According to PBEsol+D3(BJ), anti-La2O3-type Mg₃Sb₂ has a cell volume per atom of 25.0 A^3/atom. Measurements on it find a volume of 26.18 Å³/atom (diffraction). At the LDA level, BaZnF4 (space group R-3m) shows a cell volume per atom of 14.0 A^3/atom. When BaZnF4 (Cmc21) is measured, the volume is 14.72 Å³/atom (113 K, diffraction). At the GGA-PBE level, TiZrSe₄ (space group P2₁/m, monoclinic) shows a cell volume per atom of 22.4 A^3/atom. In the lab, TiZrSe4 (P2/m) shows a volume of 23.13 Å³/atom (diffraction). At the r²SCAN level, TiZr₂HfSi₄ (space group Pm, monoclinic) (-1% (001) biaxial strain) shows a cell volume per atom of 16.5 A^3/atom. At the r2SCAN+D3(BJ) level, AlB₇N₈ (space group P6̄m2, hexagonal) (pressurized to 2 GPa) shows a cell volume per atom of 9.3 A^3/atom. At the Vashishta (force field) level, beta-tridymite silicon dioxide (pressurized to 6 GPa) shows a cell volume per atom of 15.2 A^3/atom. As measured, SiO2 (P63/mmc) at ambient pressure has a volume of 15.23 Å³/atom (diffraction). According to PBEsol+D3(BJ), MgCdHgSe3 (space group P3m1) has a cell volume per atom of 26.9 A^3/atom. According to PET-OMAD-S (machine-learned potential), ZrTi6PtSi8 (space group Pm) has a cell volume per atom of 14.9 A^3/atom. According to PBE+U, FeRbCs₃O₃ (space group P1̄, triclinic) has a cell volume per atom of 27.1 A^3/atom. At the r²SCAN level, ZnHgCd₂S₄ (space group P3m1, trigonal) (+0.8% (0001) biaxial strain) shows a cell volume per atom of 24.3 A^3/atom. According to GGA-PBEsol, NiO (space group R-3m) has a cell volume per atom of 8.7 A^3/atom. Experimentally, NiO (Fm-3m) has a volume of 9.11 Å³/atom (diffraction). At the MACE-MPA-0 (machine-learned potential) level, InBP₂ (space group R3m, rhombohedral) shows a cell volume per atom of 18.3 A^3/atom. According to r2SCAN+D3(BJ), cristobalite-type boron phosphate (+1.5% (001) biaxial strain) has a cell volume per atom of 10.5 A^3/atom. Experiment gives unstrained BPO4 (I-4) a volume of 10.38 Å³/atom (diffraction). According to PBE+D3(BJ), GaAlSe₂Te (space group R3m, rhombohedral) has a cell volume per atom of 22.8 A^3/atom. At the GGA-PBE level, Pt₃Zn₂La (space group Cmmm, orthorhombic) shows a cell volume per atom of 18.6 A^3/atom. At the MACE-MPA-0 (machine-learned potential) level, Al₂In₄N₃As₃ (space group Pmm2, orthorhombic) (-3% (001) biaxial strain) (remark: doubtful: it relaxed to a cell whose proportions differ from the given one's by over 8%) shows a cell volume per atom of 19.1 A^3/atom. According to GGA-PBEsol, ZrNa₂CaS₄ (space group Pc, monoclinic) has a cell volume per atom of 20.9 A^3/atom. According to PET-OMAD-S (machine-learned potential), SnHfO₄ (space group Pmmm, orthorhombic) has a cell volume per atom of 12.3 A^3/atom. According to LDA, cubic gallium antimonide ([110] axis strained uniaxially by +0.75%) has a cell volume per atom of 27.9 A^3/atom. According to GGA-PBEsol, Gd2CuO4 (space group I4/mmm) (-1.5% uniaxial strain along [110]) has a cell volume per atom of 12.4 A^3/atom. In the lab, unstrained Gd2CuO4 (I4/mmm) shows a volume of 12.85 Å³/atom (diffraction). At the GGA-PBE level, TiZr (space group P3̄m1, trigonal) shows a cell volume per atom of 20.4 A^3/atom. At the PET-MAD-S 1.6 (machine-learned potential) level, Mo4Ag (space group Fmmm) (-1.5% uniaxial strain along [010]) shows a cell volume per atom of 16.0 A^3/atom. According to SevenNet-0 (machine-learned potential), hcp nickel has a cell volume per atom of 10.8 A^3/atom. Experimentally, Ni (Fm-3m) has a volume of 10.94 Å³/atom (diffraction). At the r2SCAN+D3(BJ) level, TiHfSe₂Te₂ (space group P3m1, trigonal) (-1.5% (0001) biaxial strain) shows a cell volume per atom of 25.6 A^3/atom. At the r²SCAN level, GaInPAs (space group R3m, rhombohedral) (+2.4% (0001) biaxial strain) shows a cell volume per atom of 25.2 A^3/atom. At the AM05 level, rock-salt TaC (space group Fm-3m) shows a cell volume per atom of 10.9 A^3/atom. Experiment gives TaC (Fm-3m) a volume of 11.04 Å³/atom (diffraction). At the PET-OMat-S (machine-learned potential) level, NbTi₂N₃ (space group P3̄m1, trigonal) ([0001] axis strained uniaxially by +1.5%) shows a cell volume per atom of 10.1 A^3/atom. According to GGA-PBE, dihafnium nitride (space group P4₂/mnm, tetragonal) has a cell volume per atom of 15.5 A^3/atom. At the PBE+D3(BJ) level, gallium(II) sulfide (space group R3m, rhombohedral) ([0001] axis strained uniaxially by +2.4%) shows a cell volume per atom of 21.8 A^3/atom. Experiment gives unstrained GaS (P63/mmc) a volume of 21.57 Å³/atom (diffraction). At the GGA-PBE level, SnCuNiCo (space group P2₁/m, monoclinic) ([001] axis strained uniaxially by +1.5%) shows a cell volume per atom of 13.5 A^3/atom. According to PET-MAD-S 1.6 (machine-learned potential), Zn₃CdS₂Te₂ (space group Amm2, orthorhombic) (Ima2 configuration) has a cell volume per atom of 25.3 A^3/atom. According to r²SCAN, TaSTe (space group F-43m) has a cell volume per atom of 24.8 A^3/atom.